{"formula": "ZrSiO4", "sg": "F-43m", "case": "Ga substituting for Si, 1 in 4", "xc": "GGA-PBEsol", "a-axis length [Å]": 8.363, "⟨dNN⟩ (dopant site, 4-fold coordination) [Å]": 1.815, "ΔV_atom/V_atom [%]": 4.114}
{"formula": "ordered SnS1.5Te0.5", "sg": "No. 156", "case": "antimony-on-tellurium substitution (Sb_Te), 1 of 4 replaced", "xc": "PBE+D3(BJ)", "a-axis length [Å]": 3.730, "unit cell dimension c [Å]": 12.41, "⟨dNN⟩ (dopant site, 3-fold coordination) [Å]": 2.845, "ΔV_atom/V_atom [%]": 1.788}
{"formula": "Cd3SSeTe", "sg": "No. 156", "case": "at a (0001) biaxial strain of -1.5%, indices referred to the ordered structure's axes", "xc": "GGA-PBEsol", "a-axis length [Å]": 4.270, "unit cell dimension c [Å]": 10.80}
{"formula": "Ge3Si2C", "sg": "No. 156", "case": "aluminum-on-germanium substitution (Al_Ge) (next to 3 Ge and 1 Si), 1 of 12 replaced", "xc": "GGA-PBEsol", "a-axis length [Å]": 3.680, "unit cell dimension c [Å]": 9.336, "⟨dNN⟩ (dopant site, 4-fold coordination) [Å]": 2.401, "ΔV_atom/V_atom [%]": -0.282}
{"formula": "ScCu3", "sg": "No. 139", "xc": "GGA-PBE", "a-axis length [Å]": 3.941, "unit cell dimension c [Å]": 7.432, "density [g cm⁻³]": 6.779, "avg. NN distance rNN [Å]": 2.708, "shortest interatomic distance d_min [Å]": 2.708}
{"formula": "ordered Hf0.25Zr0.75N", "sg": "No. 65", "xc": "r²SCAN", "a-axis length [Å]": 6.469, "lattice parameter b [Å]": 9.141, "unit cell dimension c [Å]": 3.228}
{"formula": "CaPd2Ge2", "sg": "No. 139", "xc": "r²SCAN", "a-axis length [Å]": 4.308, "unit cell dimension c [Å]": 10.12, "observed": "a = 4.322, c = 9.967 Å (ThCr2Si2-type tetragonal, 300 K, powder XRD)"}
{"formula": "SnSi5C6", "sg": "Cm", "case": "B substituting for C (site 5 of 6), 8.33% B", "xc": "GGA-PBEsol", "a-axis length [Å]": 11.87, "lattice parameter b [Å]": 3.156, "unit cell dimension c [Å]": 7.574, "⟨dNN⟩ (dopant site, 4-fold coordination) [Å]": 2.008, "ΔV_atom/V_atom [%]": 1.542}
{"formula": "ordered W0.5Mo0.5SSe", "sg": "No. 156", "case": "chlorine-on-selenium substitution (Cl_Se) (site 1 of 4), doped with 8.33% chlorine", "xc": "PBE+D3(BJ)", "a-axis length [Å]": 3.201, "unit cell dimension c [Å]": 24.87, "⟨dNN⟩ (dopant site, 3-fold coordination) [Å]": 2.487, "ΔV_atom/V_atom [%]": -0.753}
{"formula": "MgCd2ZnO4", "sg": "P3m1", "case": "Ga substituting for Cd (site 1 of 2), 1 in 8", "xc": "GGA-PBEsol", "a-axis length [Å]": 3.386, "unit cell dimension c [Å]": 11.07, "⟨dNN⟩ (dopant site, 4-fold coordination) [Å]": 1.876, "ΔV_atom/V_atom [%]": -1.712}
{"formula": "Mg4Ag3Au", "sg": "No. 229", "case": "cadmium-on-magnesium substitution (Cd_Mg), 1 of 16 replaced", "xc": "r²SCAN", "a-axis length [Å]": 6.589, "⟨dNN⟩ (dopant site, 8-fold coordination) [Å]": 2.888, "ΔV_atom/V_atom [%]": 0.323}
{"formula": "LiAsSe2", "sg": "C2/m", "case": "P substituting for As, 1 in 8", "xc": "GGA-PBEsol", "a-axis length [Å]": 7.620, "lattice parameter b [Å]": 7.668, "unit cell dimension c [Å]": 5.580, "⟨dNN⟩ (dopant site, 3-fold coordination) [Å]": 2.351, "ΔV_atom/V_atom [%]": -0.531}
{"formula": "Y2TeO6", "sg": "No. 148", "xc": "GGA-PBEsol", "a-axis length [Å]": 5.948, "unit cell dimension c [Å]": 14.97, "density [g cm⁻³]": 4.360, "avg. NN distance rNN [Å]": 1.973, "shortest interatomic distance d_min [Å]": 1.920}
{"formula": "PtFeCo3Ni3", "sg": "P4mm", "case": "Cu substituting for Co (next to 4 Co, 4 Fe and 4 Ni), under -1.5% of biaxial strain in the (001) plane, 16.7% Cu", "xc": "GGA-PBE", "a-axis length [Å]": 3.540, "unit cell dimension c [Å]": 7.376, "⟨dNN⟩ (dopant site, 12-fold coordination) [Å]": 2.521, "ΔV_atom/V_atom [%]": 0.175}
{"formula": "MoTe2", "sg": "No. 11", "xc": "PBE+D3(BJ)", "a-axis length [Å]": 6.333, "lattice parameter b [Å]": 3.460, "unit cell dimension c [Å]": 13.20, "density [g cm⁻³]": 8.085, "avg. NN distance rNN [Å]": 2.722, "angle β between the conventional lattice vectors a and c [°]": 94.21, "observed": "a = 6.335, b = 3.471, c = 13.853 Å (monoclinic 1T', powder, 300 K, X-ray pair distribution function refinement, on the paper's own axes), density 7.67 g/cm³ (β, monoclinic)"}
{"formula": "CoNiCuAl", "sg": "I-4m2", "xc": "GGA-PBEsol", "a-axis length [Å]": 3.600, "unit cell dimension c [Å]": 6.917}
{"formula": "Y3C2I", "sg": "No. 164", "case": "phosphorus-on-carbon substitution (P_C), 1 of 8 replaced", "xc": "r²SCAN", "a-axis length [Å]": 3.788, "unit cell dimension c [Å]": 10.42, "⟨dNN⟩ (dopant site, 6-fold coordination) [Å]": 2.713, "ΔV_atom/V_atom [%]": 2.735}
{"formula": "SnGe6Pb", "sg": "P3m1", "case": "Ga substituting for Ge (site 4 of 6), 1 in 24", "xc": "LDA", "a-axis length [Å]": 4.138, "unit cell dimension c [Å]": 13.73, "⟨dNN⟩ (dopant site, 4-fold coordination) [Å]": 2.497, "ΔV_atom/V_atom [%]": -0.343}
{"formula": "Zr4C3N", "sg": "No. 166", "case": "fluorine-on-nitrogen substitution (F_N), 1 of 4 replaced", "xc": "GGA-PBE", "a-axis length [Å]": 3.329, "unit cell dimension c [Å]": 32.45, "⟨dNN⟩ (dopant site, 6-fold coordination) [Å]": 2.476, "ΔV_atom/V_atom [%]": 1.023}
{"formula": "MnS", "sg": "R-3m", "case": "N substituting for S, 1 in 14", "xc": "GGA-PBEsol", "a-axis length [Å]": 3.514, "unit cell dimension c [Å]": 8.499, "⟨dNN⟩ (dopant site, 6-fold coordination) [Å]": 2.031, "ΔV_atom/V_atom [%]": -5.256}
{"formula": "hexagonal GdCl3", "case": "strontium-on-gadolinium substitution (Sr_Gd), doped with 16.7% strontium", "xc": "GGA-PBE", "a-axis length [Å]": 7.714, "unit cell dimension c [Å]": 4.063, "⟨dNN⟩ (dopant site, 9-fold coordination) [Å]": 3.026, "ΔV_atom/V_atom [%]": 4.227}
{"formula": "wurtzite ZnO", "sg": "P63mc", "xc": "GGA-PBEsol", "a-axis length [Å]": 3.237, "unit cell dimension c [Å]": 5.225, "observed": "a = 3.25 Å (wurtzite, bulk)"}
{"formula": "ordered W0.5Mo0.5O3", "sg": "No. 6", "xc": "rVV10", "a-axis length [Å]": 3.876, "lattice parameter b [Å]": 3.746, "unit cell dimension c [Å]": 7.289, "density [g cm⁻³]": 6.063, "avg. NN distance rNN [Å]": 1.791, "mean Mo–neighbor distance (5 nearest neighbors) [Å]": 1.908}
{"formula": "ordered Si0.5Ge0.5", "sg": "No. 45", "xc": "GGA-PBE", "a-axis length [Å]": 6.842, "lattice parameter b [Å]": 6.843, "unit cell dimension c [Å]": 6.842}
{"formula": "ordered Sn0.2Si0.3Ge0.5", "sg": "No. 8", "xc": "r²SCAN", "a-axis length [Å]": 7.061, "lattice parameter b [Å]": 4.091, "unit cell dimension c [Å]": 16.86}
{"formula": "Mg16O15N", "sg": "No. 229", "xc": "r²SCAN", "a-axis length [Å]": 8.419}
{"formula": "LaYTa2O8", "sg": "No. 3", "xc": "GGA-PBE", "a-axis length [Å]": 5.242, "lattice parameter b [Å]": 5.671, "unit cell dimension c [Å]": 5.427}
{"formula": "TiPt2NiSi4", "sg": "No. 6", "case": "aluminum-on-silicon substitution (Al_Si) (site 3 of 4), doped with 25% aluminum", "xc": "GGA-PBE", "a-axis length [Å]": 5.456, "lattice parameter b [Å]": 3.574, "unit cell dimension c [Å]": 6.156, "⟨dNN⟩ (dopant site, 8-fold coordination) [Å]": 2.596, "ΔV_atom/V_atom [%]": 1.422}
{"formula": "CaCdMo2O8", "sg": "No. 82", "case": "vanadium-on-molybdenum substitution (site 2 of 2), 1 of 4 replaced", "xc": "GGA-PBEsol", "a-axis length [Å]": 5.151, "unit cell dimension c [Å]": 11.22, "⟨dNN⟩ (dopant site, 4-fold coordination) [Å]": 1.730, "ΔV_atom/V_atom [%]": -1.103}
{"formula": "BaZnAsF", "sg": "No. 129", "xc": "GGA-PBEsol", "a-axis length [Å]": 4.203, "unit cell dimension c [Å]": 9.450, "density [g cm⁻³]": 5.901, "avg. NN distance rNN [Å]": 2.594, "shortest interatomic distance d_min [Å]": 2.572, "observed": "a = 4.238, c = 9.528 Å (tetragonal ZrCuSiAs-type, 300 K, powder XRD)"}
{"formula": "Ca2VN3", "sg": "No. 15", "xc": "GGA-PBEsol", "a-axis length [Å]": 5.542, "lattice parameter b [Å]": 10.32, "unit cell dimension c [Å]": 11.50, "density [g cm⁻³]": 3.499, "avg. NN distance rNN [Å]": 1.986, "angle β between the conventional lattice vectors a and c [°]": 92.23, "observed": "a = 5.595, b = 10.41, c = 11.622 Å (powder, 293 K, diffraction, on the paper's own axes)"}
{"formula": "GaAl2PAs2", "sg": "No. 156", "case": "at a (0001) biaxial strain of +1.5%, indices referred to the ordered structure's axes", "xc": "GGA-PBE", "a-axis length [Å]": 4.063, "unit cell dimension c [Å]": 9.734}